| Compound | Space group | System | Functional | Mean atomic volume [Å^3/atom] | experiment |
|---|---|---|---|---|---|
| triclinic C6H14N4O4S2 | P-1, No. 2 | - | r²SCAN+D3(BJ) | 10.0 | volume = 10.37 Å³/atom (100 K, diffraction) |
| hexagonal LiO | P6_3/mmc, No. 194 | -4.5% (10-10) biaxial strain | DFT (PBEsol) | 7.4 | unstrained LiO (P63/mmc): volume = 8.47 Å³/atom (diffraction) |